compound & symmetry & expt. & theory & lattice parameter along the a axis [angstrom] & unit-cell parameter b [angstrom] & unit-cell edge length c [angstrom] & mass per unit volume [g/cm^3] & mean distance to the closest neighbouring atom [angstrom] & minimum nearest-neighbour distance [angstrom] \\
\hline
alpha-SnS & Pnma & a = 11.201, b = 3.988, c = 4.332 Å (powder XRD, on the paper's own axes), density = 5.08 g/cm³ (orthorhombic) & DFT (PBE) & 11.51 & 4.027 & 4.438 & 4.868 & 2.650 & 2.650 \\